With r²SCAN0, we obtain for black orthorhombic CsPbI3 a calculated band gap of 3.16 eV.
Calculations on red bronze KMo3O9 with PBE yield a calculated band gap of 0.68 eV.
Calculations on corundum-type Mg4Nb2O9 with r²SCANh yield a calculated band gap of 5.08 eV.
With HSEsol, we obtain for K2Si2O5 (Cc) a calculated band gap of 6.15 eV.
With B3LYP, we obtain for hexagonal YAlO3 a calculated band gap of 5.72 eV.
Calculations on ZnMoO4 (P-1) with r²SCANh yield a calculated band gap of 4.88 eV. Measurements on it find an optical gap of 3.96 eV (roughly, as the cut-off of a 2 mm thickness, at an unstated temperature, by optical transmission, on a single crystal).
With AM05, we obtain for orthorhombic As2O5 a calculated band gap of 1.80 eV.
Calculations on K2ReH9 (P-62m) with r2SCAN yield a calculated band gap of 5.66 eV.
Calculations on Bi2WO6 (Pca2_1) (structure from r2SCAN relaxation) with HSE06 yield a calculated band gap of 3.37 eV.
With HSE06 with spin-orbit coupling, we obtain for orthorhombic SrPbO3 (Pnma) (on the r2SCAN structure) a calculated band gap of 1.36 eV. When it is measured, the band gap is 1.76 eV (optical).
With G0W0 from r²SCAN, we obtain for elpasolite Cs2NaBiCl6 (after r2SCAN+rVV10 structural relaxation) a calculated band gap of 6.20 eV. Experiment gives it an optical gap of 3.1 eV (powder, diffuse reflectance).
Calculations on pyrite-type RuS2 with PBEsol yield a calculated band gap of 0.48 eV. Experimentally, it has a band gap of 1.25 eV (pyrite, n-type).
Calculations on Rb(H2SeO3)(HSeO3) (P2_12_12_1) with B3LYP yield a calculated band gap of 5.97 eV. In experiments on it, the optical gap is 4.84 eV (single crystal, 293 K, optical absorption edge).
Calculations on A15 Cr3Si with RPBE yield a calculated band gap of 0.00 eV. Experimentally, it has a band gap of 0 eV (A15, metallic, no gap).
With PBE0, we obtain for TiBr2 (P-3m1) a calculated band gap of 3.44 eV.
Calculations on K3SmAs2S8 (C2/c) with r²SCANh (remark: 4f levels left out) yield a calculated band gap of 2.79 eV. When it is measured, the band gap is 2.2 eV (UV/vis/NIR spectroscopy).
Calculations on Na3Sn2ClF6 (R-3c) (structure from r2SCAN relaxation) with QSGW yield a calculated band gap of 6.89 eV. Measurements on it find a band gap of 3.88 eV (UV-vis-NIR diffuse reflectance).
Calculations on tetragonal SrWO4 (structure from r2SCAN relaxation) with PBE0 yield a calculated band gap of 6.85 eV.
With G0W0 from r²SCAN, we obtain for antifluorite K2S (after r2SCAN+rVV10 structural relaxation) a calculated band gap of 4.43 eV.
Calculations on foordite (SnNb2O6) (structure from r2SCAN relaxation) with DD-RSH-CAM with spin-orbit coupling yield a calculated band gap of 2.82 eV. As measured, it has an optical gap of 2.3 eV (powder, diffuse reflectance).
With G0W0 from PBE, we obtain for K3B6O10Br (R3m) (structure from r2SCAN relaxation) a calculated band gap of 8.33 eV.
Calculations on rock-salt KH with r²SCAN+D4 yield a calculated band gap of 3.88 eV.
Calculations on Bi2Ge3O9 (P6_3/m) with vdW-DF-cx yield a calculated band gap of 3.01 eV.
With HSE06+D3, we obtain for BaDy2CuO5 (Pnma) (remark: 4f levels left out) a calculated band gap of 3.79 eV.
Calculations on Ag4V2O7 (Pbca) (structure from r2SCAN relaxation) with HSE06 yield a calculated band gap of 2.74 eV.
With AM05, we obtain for Cu2CdSiS4 (Pmn21) a calculated band gap of 1.14 eV. Experimentally, it has a band gap of 2.45 eV (wurtz-stannite, 300 K, indirect).
Calculations on hexagonal TbInO3 (P6_3cm) (structure from r2SCAN relaxation) with LC-ωPBE (remark: 4f levels left out) yield a calculated band gap of 8.80 eV.
Calculations on Cs2SnI6 (Fm-3m) (after r2SCAN+rVV10 structural relaxation) with G0W0 from r²SCAN, plus r²SCAN's shift by spin-orbit coupling yield a calculated band gap of 1.46 eV.
Calculations on tetragonal BiOI (after r2SCAN+rVV10 structural relaxation) with evGW0 yield a calculated band gap of 2.91 eV. In experiments on it, the band gap is 1.89 eV.
Calculations on Si (structure from r2SCAN relaxation) with PBE0 yield a calculated band gap of 1.79 eV. When it is measured, the band gap is 1.12 eV (cubic, 298 K).
With r²SCANh, we obtain for BaCuTeF (P4/nmm) a calculated band gap of 1.88 eV. Measurements on it find a band gap of 2.3 eV (298 K, bulk sample).
With r2SCAN, we obtain for LiNO3 (R-3c) a calculated band gap of 3.67 eV.